Stillinger-Weber (force field) gives Hg4ZnS5 [I-4m2, tetragonal] a min. optical phonon freq. at Γ (imag. as negative) of 35.26 1/cm.
HISS predicts that Sc4Au3In [R-3m, rhombohedral] (at 3 GPa) has a min. optical phonon freq. at Γ (imag. as negative) of 19.31 1/cm.
PBEsol gives CuInSSe [I2_12_12_1, orthorhombic] (-2.25% [001] uniaxial strain) a mean atomic volume of 22.2 Å^3/atom.
HSE06 gives ReSSe [F-43m] an electron band mass of 0.41 m₀.
PBEsol predicts that NiCuAl2 [R3m, rhombohedral] has an electronic density of states near the Fermi level (within about 0.2 eV) of 0.351 states/eV per atom, a Voigt–Reuss–Hill shear modulus of 62.99 GPa, an E_VRH of 164.0 GPa, a C11 of 202.0 GPa, a C12 of 103.8 GPa and a C13 of 84.66 GPa.
PBEsol predicts that Nb2WCN2 [Amm2, orthorhombic] (strained +3% in shear between [010] and [001]) has a min. optical phonon freq. at Γ (imag. as negative) of 157.7 1/cm.
LDA predicts that Heusler FeCo2Sn has an electronic density of states near the Fermi level (within about 0.2 eV) of 1.626 states/eV per atom, a ⟨vF⟩ of 1.719 10⁵ m/s, a spin polarization ratio near the Fermi energy of -74.29 % and a largest on-site spin moment of 2.618 Bohr magnetons.
HSE06 gives BaCdCu [P-6m2, hexagonal] an electronic density of states near the Fermi level (within about 0.2 eV) of 0.557 states/eV per atom, a ⟨vF⟩ of 6.236 10⁵ m/s, a Voigt–Reuss–Hill shear modulus of 5.84 GPa, an E_VRH of 16.39 GPa, a C11 of 41.42 GPa and a C12 of 35.95 GPa.
PET-OMat-S (machine-learned potential) gives HgIn4As4Se [R3m, rhombohedral] a formation enthalpy of -0.23 eV/atom.
PBEsol gives Mn2PtGe [P4/mmm, tetragonal] a K0 of 181 GPa.
LDA predicts that Ga7NAs6 [R3m, rhombohedral] (same cell size and shape as Ga7NP6) has an electronic density of states near the Fermi level (within about 0.4 eV) of 0.052 states/eV per atom.
HSE06 predicts that TaNb3AsSb3 [Pmm2] has a formation enthalpy of -0.36 eV/atom.
r²SCAN gives AuCoS2 [R-3m, rhombohedral] a calculated density of 7.885 g cm⁻³, a mean nearest-neighbour distance of 2.264 Å, an a-axis lattice constant of 3.358 Å, a unit-cell parameter c of 20.70 Å and an average distance from the Au site to its 2 nearest neighbors of 2.313 Å.
PBEsol+U predicts that Cs2PuBr5Cl [Cm, monoclinic] has a net spin moment of 0.44 μB per atom.
r²SCAN gives BSi2As [I-42d, tetragonal] (-0.75% equibiaxial strain in (001)) a min. optical phonon freq. at Γ (imag. as negative) of 158.1 1/cm.
PBEsol predicts that CsGaTe2 [P4_2/m, tetragonal] has a mean atomic volume of 51.7 Å^3/atom. In the lab, CsGaTe2 (C2/c) shows a volume of 38.40 Å³/atom (diffraction).
PBEsol predicts that CsRbHOBr [Cm, monoclinic] has a formation enthalpy of -1.54 eV/atom.
WC predicts that FeBe3 [P4/mmm, tetragonal] (remark: not the ground state) has an electronic density of states near the Fermi level (within about 0.4 eV) of 0.520 states/eV per atom and a largest on-site spin moment of 1.007 Bohr magnetons.
HSE06 predicts that PtMn [P4/mmm, tetragonal] (+1.6% strain along the [001] axis, no transverse cell relaxation) (remark: doubtful: the run may have ended in a false, metastable or unconverged electronic or spin state) has an electronic density of states near the Fermi level (within about 0.4 eV) of 0.255 states/eV per atom, a Γ-point frequency of the computational cell's topmost phonon branch of 221.8 1/cm and a largest on-site spin moment of 4.433 Bohr magnetons. When unstrained PtMn (P4/mmm) is measured, the ordered moment is 4.3 μB (for Mn, atomically ordered).
PBEsol predicts that MgHfCu2Ga2 [P-3m1, trigonal] has a room-temperature resistivity of 12.9 μΩ cm.
r²SCAN gives magnesium metavanadate [C2/m, monoclinic] an a-axis lattice constant of 9.754 Å, a b lattice parameter of 3.446 Å, a unit-cell parameter c of 7.015 Å, a calculated density of 3.161 g cm⁻³, a mean nearest-neighbour distance of 1.732 Å and an angle β between the conventional lattice vectors a and c of 98.09 degrees. Experimentally, it has a = 9.279, b = 3.502, c = 6.731 Å (powder, X-ray diffraction, on the paper's own axes).
PBEsol gives double perovskite LiLa2NbO6 (strained +4.5% in shear between [001] and [010]) a theoretical Eg of 3.42 eV.
LDA (VWN) predicts that TiTaAl2 [Pmmm] has an electronic density of states near the Fermi level (within about 0.2 eV) of 0.652 states/eV per atom and a ⟨vF⟩ of 4.117 10⁵ m/s.
PET-OMat-S+D3(BJ) (machine-learned potential) gives Ca6SnO8 [Fm-3m, cubic] (at 4.5 GPa) a mean atomic volume of 13.9 Å^3/atom.